Computed values

1T-PdSe<sub>2</sub> (No. 164) by PET-OMAD-S (machine-learned potential) → atomic volume 19 Å³/atom [lab value: PdSe2 (Pbca): volume = 21.20 Å³/atom (diffraction)]
HfTaZr2Nb4W4 (Pmm2) by GGA-PBEsol → atomic volume 18 Å³/atom
tetragonal NiAgCu<sub>2</sub> (No. 119) by GGA-PBEsol → atomic volume 12 Å³/atom
monoclinic NbWGe<sub>2</sub>Si<sub>2</sub> (No. 12) by PET-MAD-S 1.6 (machine-learned potential) → atomic volume 15 Å³/atom
cubic Ag<sub>4</sub>Br<sub>3</sub>Cl (No. 221) by GGA-PBE → atomic volume 24 Å³/atom
rhombohedral GeCSi<sub>6</sub> (No. 146) by GGA-PBE → atomic volume 16 Å³/atom
vaesite (NiS<sub>2</sub>) by GGA-PBEsol → atomic volume 14 Å³/atom [lab value: volume = 15.32 Å³/atom (295 K, diffraction)]
orthorhombic CoNiGe<sub>2</sub> (No. 26) by PET-OMAD-S (machine-learned potential) → atomic volume 13 Å³/atom
Sc2InGaAl2N6 (C2) by GGA-PBEsol → atomic volume 10 Å³/atom
orthorhombic ZrTiSe<sub>2</sub>S<sub>2</sub> (No. 65) by GFN1-xTB (tight binding) (remark: doubtful: it relaxed to a cell whose proportions differ from the given one's by over 8%) → atomic volume 22 Å³/atom
orthorhombic In<sub>4</sub>GaSb<sub>4</sub>P (No. 44) by PET-OMAD-S (machine-learned potential) → atomic volume 31 Å³/atom
HgIn2Se4 (C2) by GGA-PBEsol → atomic volume 28 Å³/atom [lab value: HgIn2Se4 (I-4): volume = 28.00 Å³/atom (diffraction)]
tetragonal Ti<sub>3</sub>Pd<sub>5</sub> (No. 123) by PET-OMAD-S (machine-learned potential) → atomic volume 15 Å³/atom
tiemannite (HgSe) by Stillinger-Weber (force field) → atomic volume 28 Å³/atom [lab value: volume = 28.15 Å³/atom (diffraction)]
monoclinic BiSb<sub>3</sub>Te<sub>6</sub> (No. 6) by PET-MAD-S 1.6+D3(BJ) (machine-learned potential) → atomic volume 33 Å³/atom
2H-SnS<sub>2</sub> (No. 164) by PBE+D3(BJ) → atomic volume 23 Å³/atom